Na2Hg (I4/mcm) was studied in WC (remark: doubtful), where its density of states within about 0.2 eV of the Fermi energy equals 0.420 states/eV per atom.

CoNiSi₄ (No. 123) (+2% strain along the [001] axis, no transverse cell relaxation) was studied in DFT-PBE, where its calculated band gap E_g equals 0.00 eV.

TiPtSi (Pnma) (+1% biaxial strain in the (010) plane) was studied in DFT-PBEsol, where its frequency of the lowest Γ-point optical mode (negative values denote imaginary frequencies) equals 77.11 1/cm.

Mg₂Cd₂SeTe₃ (No. 38) (+2% strain applied along the [001] axis) was studied in PET-MAD-S 1.6 (machine-learned potential), where its volume equals 32.7 Å3/atom.

Within r²SCAN+D4, Ga₄TeSe₂S (No. 156) (remark: without LO-TO splitting) is found to have a highest phonon wavenumber at q = 0 (without LO–TO splitting) of 319 1/cm.

MgZnO2 (P-4m2) was studied in DFT-r2SCAN, where its one-third of the trace of the high-frequency dielectric tensor equals 3.448 and its directionally averaged long-wavelength refractive index equals 1.857.

Ga₈As₇P (No. 156) (biaxially strained by -1.6% in the (0001) plane) was studied in PET-MAD-S 1.6+D3(BJ) (machine-learned potential), where its volume equals 21.6 Å3/atom.

Within rSCAN, Tl₃BiCl₆ (No. 225) (remark: doubtful: it includes the strain energy of another functional's geometry) is found to have a formation energy of -1.08 eV/atom.

Sn₄ZnSe₅ (No. 139) (at a pressure of 2 GPa) was studied in DFT-r2SCAN, where its density of states within about 0.2 eV of the Fermi energy equals 0.077 states/eV per atom.

Within DFT-PBEsol, Pt₄GeSi (No. 187) (remark: doubtful: it includes the strain energy of another functional's geometry) is found to have a formation energy of -0.34 eV/atom.

Nb₃W₃Co₆Pt (No. 8) was studied in PET-OMat-S (machine-learned potential) (remark: without LO-TO splitting), where its highest phonon wavenumber at q = 0 (without LO–TO splitting) equals 354 1/cm.

GaAlN2 (P3m1) was studied in PBE+D3(BJ), where its calculated band gap E_g equals 2.73 eV.

zinc-blende GaN (F-43m) was studied in DFT (LDA), where its bulk modulus B_0 equals 202 GPa. Measurements on GaN (hexagonal, P63mc) find a bulk modulus of 188 GPa.

Within PET-OMAD-S (machine-learned potential), NbSiC₂ (No. 156) is found to have a formation energy of 0.06 eV/atom.

Within DFT-PBE, orthorhombic tridymite (SiO₂) (No. 20) (biaxially strained by +2% in the (100) plane) is found to have a unit-cell parameter a of 5.103 Å, a cell parameter along the b axis of 9.102 Å, a cell length c of 8.553 Å, a crystal density of 2.009 g/cc, a mean nearest-neighbour (NN) spacing of 1.623 Å and a shortest Si nearest-neighbour distance of 1.621 Å. When SiO2 (C2221) is measured, a = 5.034, b = 8.755, c = 8.212 Å (diffraction, on the paper's own axes). When unstrained SiO2 (α-tridymite, C2221) is measured, the density is 2.26 g/cm³ (natural mineral).

Within DFT-PBE, Cd5Zn2SSe6 (R3m) (+4.5% biaxial strain in the (10-10) plane) is found to have a calculated minimum direct band gap of 0.407 eV.